Computed values

Crystal & Space group & Case & expt. & Functional & Remark & Volume [Å³/atom] \\
\hline
Y3RuSn3Ge2 & P-62m & [1-100] axis strained uniaxially by +0.75% & - & PBEsol & - & 21.7 \\
Co3Al2 & P4/mmm & - & - & PBEsol & - & 11.1 \\
C6H6IN & P21/m & - & - & HSE06+D3 & - & 12.3 \\
Na3TeF & Pm-3m & +1% biaxial strain in the (001) plane & - & PBEsol & - & 20.6 \\
UFe4Si4 & I4/m & (001) in-plane biaxial strain of +2.4% & - & PBEsol & not the ground state & 13.5 \\
ScPb2TaO6 & I4/m & 6 GPa & - & PET-OMAD-S (machine-learned potential) & - & 12.7 \\
Ta4Mo3 & I4/mmm & [100] axis strained uniaxially by +2% & - & EAM (force field) & - & 17.0 \\
MnPt2Sb & I4/mmm & - & - & SevenNet-0 (machine-learned potential) & doubtful: it relaxed to a cell whose proportions differ from the given one's by over 8% & 16.9 \\
Ge2N2O & Cmc21 & [100] axis strained uniaxially by +1.5% & unstrained Ge2N2O (Cmc21): volume 13.68 Å³/atom (diffraction) & r2SCAN & - & 14.0 \\
Pd2TeSe6 & P-31m & - & - & TM & - & 21.4 \\
chromium diphosphide & P-6m2 & - & - & r2SCAN & - & 14.4 \\
Ca3Cu4In2 & C2/m & - & - & PET-OMAD-S (machine-learned potential) & - & 21.1 \\
MnPt9Au2 & P4/mmm & (100) in-plane biaxial strain of -1.5% & - & PBEsol & - & 15.0 \\
Ba2CdF6 & I4/mmm & - & - & SevenNet-0 (machine-learned potential) & - & 17.7 \\
CaTiCl5 & C2/c & - & - & r2SCAN+D3(BJ) & - & 25.9 \\
rhenium hexafluoride & R-3 & - & - & HSE06+D3(BJ) & - & 15.3 \\